DFT results

PbRuO₃ [Imma] by HSEsol → maximum local spin moment 1.122 Bohr magnetons
MnS [P63/mmc], at 2.5 GPa by PBE → maximum local spin moment 2.673 Bohr magnetons [observed: MnS (α, Fm-3m) at ambient pressure: ordered moment = 5 μB (for Mn, 4.2 K)]
Na3BiCr2O6 [C2/m] by r2SCAN → maximum local spin moment 2.910 Bohr magnetons
Sr3FeWO7 [I4mm], +3.6% shear strain between [001] and [110] by PBE → maximum local spin moment 3.307 Bohr magnetons, strain energy 2.858 meV per atom, shear stress component 1.829 GPa
nickel hexathiohypodiphosphate [C2/m], +3.6% shear deformation between [010] and [001] by rev-vdW-DF2 → maximum local spin moment 1.036 Bohr magnetons, strain energy 0.929 meV per atom, shear stress component 0.450 GPa [observed: unstrained NiPS3 (monoclinic layered honeycomb, C2/m): ordered moment = 1.05 μB (for Ni, quoted from earlier experiment)]
CoMoO3F2 [Cmcm] by PBE+U → maximum local spin moment 2.790 Bohr magnetons
LiCuCoO₂ [Pnma] by PBE+U → maximum local spin moment 2.630 Bohr magnetons
NaFeO2 [C2/m] by PBE → maximum local spin moment 3.535 Bohr magnetons [observed: NaFeO2 (β, Pna21): ordered moment = 4.2 μB (for Fe, 290 K)]
CrPSe₄, atomically thin sheet by PBEsol → maximum local spin moment 2.799 Bohr magnetons
La2MnAlO6 [P4/mmm], at 8 GPa by HSE06 → maximum local spin moment 3.345 Bohr magnetons
dimanganese diphosphate [C2/m], relaxed from C2/m by PBE0 → maximum local spin moment 4.595 Bohr magnetons
Li₄RuIrO₆ [C2], ε_biax = +0.8% in the (010) plane by PBEsol → maximum local spin moment 1.290 Bohr magnetons
ScMn₂Co₅B₂ [P4/mbm] by PBE → maximum local spin moment 3.180 Bohr magnetons
V₃InN₄ [Pm3̄m] by PBE (remark: not the ground state) → maximum local spin moment 1.065 Bohr magnetons, transverse sound velocity vt of the polycrystalline aggregate 4.127 km s⁻¹, θD from the mean sound velocity 633.7 K
AgCrSSe [R3m], at a pressure of 6 GPa by SCAN → maximum local spin moment 2.971 Bohr magnetons
NaTi4Co3O12 [Immm] by r2SCAN → maximum local spin moment 1.990 Bohr magnetons
Na₃CoNiO₄ [Cmcm] by PBE+U → maximum local spin moment 1.790 Bohr magnetons
MgCuAl₄O₈ [F4̄3m] by PBE → maximum local spin moment 0.608 Bohr magnetons
Mn3SO6 [R3] by PBEsol → maximum local spin moment 4.376 Bohr magnetons
CoCO3 [R-3c], +1.5% uniaxial strain along [0001] by PBE+U → maximum local spin moment 2.768 Bohr magnetons
cubic perovskite KNiF3 [Pm-3m], +1.5% biaxial strain in the (001) plane, other dimensions held by PBEsol (remark: not the ground state) → maximum local spin moment 1.725 Bohr magnetons [observed: unstrained KNiF3 (perovskite, Pm-3m): ordered moment = 2.2 μB (for Ni)]
VSeTe, atomically thin sheet, +1% uniaxial strain along the shortest lattice vector by PBE → maximum local spin moment 1.065 Bohr magnetons, strain energy 0.649 meV per atom, in-plane uniaxial stress (+ tensile, − compressive) 0.633 N/m
α-samarium metaborate by PBEsol → maximum local spin moment 4.981 Bohr magnetons
Fe₅Co₄Pd [P4/mmm], ε_biax = +2% in the (001) plane by vdW-DF-C09 → maximum local spin moment 2.944 Bohr magnetons
LiNbO3-type InFeO₃, ε_biax = +2% in the (112̄0) plane by r2SCAN (remark: not the ground state) → maximum local spin moment 4.134 Bohr magnetons, strain energy 6.676 meV per atom, mean biaxial stress (tension positive) 4.777 GPa
layered perovskite dirubidium manganese tetrafluoride, +1.5% biaxial strain in (001), no Poisson relaxation by LDA → maximum local spin moment 4.784 Bohr magnetons
SbNi₆AsO₁₂ [F4̄3m] by PBE+U → maximum local spin moment 1.690 Bohr magnetons
MnPO₃ [C2/m] by LDA+U → maximum local spin moment 4.483 Bohr magnetons
Ca₂NiAlO₅ [Ima2] by r2SCAN → maximum local spin moment 1.090 Bohr magnetons
Li₄FeCo₃O₈ [R3̄m] by PBE → maximum local spin moment 0.977 Bohr magnetons
Li5FeTi6O16 [Pm] by PBE+U → maximum local spin moment 4.240 Bohr magnetons
LiMnZrF7 [Cmcm] by r2SCAN → maximum local spin moment 4.640 Bohr magnetons